HSE06 run on Zr₃YC₂S₂ (112̄0) (space group P3m1), 5.2 Å film finished: work function = 2.9 eV
r²SCAN+SOC run on Zr₃Hf₂N₄ (101̄1) (space group P3̄m1), 5.4 Å film finished: work function = 3.3 eV
WC run on SnPbS₂ (100) (space group Pmmn), 6.2 Å film (remark: doubtful) finished: work function = 4.0 eV; vs measured: Sn0.5Pb0.5S (alloy, orthorhombic layered (SnS type), Pnma): work function = 4.2 eV (film, (100) face, UPS)
r2SCAN run on MgHfIr2 (space group P4/mmm), (110) surface, 4.5 Å film finished: work function = 4.3 eV